* Y₂ScRhAl₃Si₂ [Amm2, No. 38]: r2SCAN calculated band gap 0.00 eV
* C₁₉H₁₆N₂O₂S [P1̄, No. 2]: r2SCAN+rVV10 energy above hull 213 meV/atom, cohesive energy 5.14 eV/atom, density 1.48 g/cm³
* Sr3Cu3(PO4)4 [C2/c]: r2SCAN+U mean Bader charge (Sr) 1.70 e, mean Bader charge (Cu) 1.30 e, mean Bader charge (P) 3.87 e, mean Bader charge (O) -1.53 e
* LaPt2Al5 [Immm]: r2SCAN calculated band gap with spin-orbit coupling 0.00 eV
* Ba₂CaPdO₆ [Fm3̄m, No. 225]: r2SCAN site moments (Pd) 0.50 μB, site moments (O) 0.21 μB
* DySBr [Pmmn]: r2SCAN+rVV10 shifted to the HSE06 gap (remark: 4f levels left out) onset of direct absorption at 1 per μm 4.23 eV, calculated onset above band gap 0.48 eV, onset of direct absorption at 10 per μm 4.38 eV, direct absorption at 589 nm 0.00 per μm, efficiency of an ideal solar cell 0.5 μm thick by direct absorption 0.0 %
* Ba3GeO [I4/mcm]: HSE06 calculated band gap 0.32 eV; vs observed: Ba3GeO (orthorhombic inverse perovskite, Pnma): band gap 0.58 eV (ceramic, 300 K, diffuse reflectance)
* YCoZn [Amm2, No. 38]: r2SCAN mean Bader basin volume (Y) 15.7 Å³, mean Bader basin volume (Co) 20.0 Å³, mean Bader basin volume (Zn) 18.6 Å³
* GdRuCu [Imma]: r2SCAN mean Bader basin volume (Gd) 16.8 Å³, mean Bader basin volume (Ru) 19.8 Å³, mean Bader basin volume (Cu) 14.8 Å³
* Sr₂CaSnTe₄ [P2/m, No. 10]: r2SCAN+rVV10 mean electron effective mass 0.40 m_e
* K₆HBr₃Cl₂ [C2/m, No. 12]: r2SCAN+rVV10 nearest neighbours (K–H) 3.00 Å, nearest neighbours (K–Cl) 3.12 Å, nearest neighbours (K–Br) 3.21 Å
* BaAg₂GeF₈ [P2/m, No. 10]: HSE06 calculated band gap 3.83 eV